Simulation summary

CeLaCo$_2$Si$_2$ in P4mm, +0.5% biaxial strain in the (001) plane; GGA-PBE (remark: doubtful); electronic density of states near the Fermi level (within about 0.2 eV) 1.355 states/eV per atom; degree of spin polarisation around E$_F$ 74.52 %
RuCo$_3$ in R$\bar{3}$m, -2% biaxial strain in the (0001) plane; SevenNet-l3i5 (machine-learned potential); total energy per atom referenced to zero strain 13.97 meV/atom; average in-plane normal stress (+ tensile, − compressive) -9.953 GPa
Ag$_6$CSe in P$\bar{6}$m2; PET-MAD-S 1.6 (machine-learned potential); average volume per atom 17.9 Å^3/atom
Sr2ZrSnO6 in I4/m; GGA-PBE (remark: doubtful); harmonic mean of the directional hole effective masses 2.356 m₀
Ba2BiVO6 in P4/mmm; HSE; calculated energy gap 0.00 eV
La$_2$CrMnS$_6$ in Fm$\bar{3}$m; LDA; electronic density of states near the Fermi level (within about 0.2 eV) 0.330 states/eV per atom; degree of spin polarisation around E$_F$ 62.55 %; highest spin moment of any atom 3.463 μ_B
Sc$_3$Y$_2$N$_5$ in I4/mmm; PET-MAD-S 1.6 (machine-learned potential); lowest optical phonon frequency at Γ (imaginary shown as negative) 119.8 cm-1
SnSi$_5$C$_6$ in P3m1, -3.6% biaxial strain in the (10-10) plane, other dimensions held; GGA-PBEsol; calculated E$_g$^dir 2.234 eV
Sr$_2$ZrNbO$_6$ in P4/mmm; SevenNet-0 (machine-learned potential); Hill shear modulus 71.48 GPa; Hill Young's modulus E$_H$ 186.2 GPa; C$_{11}$ 301.9 GPa; C$_{12}$ 80.85 GPa; C$_{13}$ 85.93 GPa; C$_{33}$ 303.8 GPa
Ge$_2$In$_2$O$_5$ in P$\bar{3}$m1; rVV10; average volume per atom 14.0 Å^3/atom
YSc$_2$N$_3$ in P4/mmm, -0.75% biaxial strain in the (100) plane; GGA-PBEsol; total energy per atom referenced to zero strain 2.171 meV/atom; average in-plane normal stress (+ tensile, − compressive) -3.374 GPa
bismutocolumbite (BiNbO$_4$); MACE-MPA-0+D3(BJ) (machine-learned potential); average volume per atom 14.2 Å^3/atom; vs experimental value: volume 13.83 Å³/atom (diffraction)
beta-SnSe in Cmcm, +1.6% biaxial strain in the (010) plane; rev-vdW-DF2; total energy per atom referenced to zero strain 4.895 meV/atom; average in-plane normal stress (+ tensile, − compressive) 1.806 GPa
RuCoNi$_2$Si$_8$ in P2/m; PET-OMat-S (machine-learned potential); bulk modulus B$_0$ 160 GPa
TaNbC in P2/m, -1% biaxial strain in the (001) plane; PET-OMat-S (machine-learned potential); average volume per atom 14.0 Å^3/atom
RbKCl2 in P4/mmm, -0.8% uniaxial strain along [001]; PBE+SOC; average volume per atom 29.6 Å^3/atom
Li$_4$Mn$_3$O$_6$F in C2/m; PBE+U; highest spin moment of any atom 3.890 μ_B
Li$_2$As$_3$ in C2/m; rev-vdW-DF2 (remark: doubtful); CBM effective mass 0.25 m₀
HfWO5 in Pm, +4.5% biaxial strain in the (100) plane; GGA-PBEsol; longest W–X distance (X = first-shell neighbor) 2.014 angstrom
TaNbN$_2$ in Cm, +1.2% uniaxial strain along [001]; LDA; a 10.32 angstrom; cell parameter along the b axis 5.742 angstrom; c lattice constant 5.227 angstrom; ρ$_{calc}$ 11.25 g/cm3; average distance from each atom to its closest neighbor 2.074 angstrom; shortest Nb–neighbor distance in the first coordination shell 2.037 angstrom
Sr$_2$BiVO$_6$ in P4/mmm; r²SCAN+rVV10 (remark: not the ground state; doubtful: it includes the strain energy of another functional's geometry); heat of formation -2.46 eV atom⁻¹
Ba2Mn3As2O2 in I-4m2, -3% uniaxial strain along [110]; GGA-PBEsol; a 3.966 angstrom; c lattice constant 20.45 angstrom; ρ$_{calc}$ 6.413 g/cm3; average distance from each atom to its closest neighbor 2.353 angstrom; shortest Ba–neighbor distance in the first coordination shell 2.733 angstrom; longest Ba–X distance (X = first-shell neighbor) 2.741 angstrom
B1 HfC, +1.5% uniaxial strain along [001]; GGA-PBEsol; average volume per atom 12.4 Å^3/atom
La$_2$CoO$_4$ in I4/mmm, +2% biaxial strain in the (001) plane; LAK; net magnetic moment μ 0.37 μ_B/atom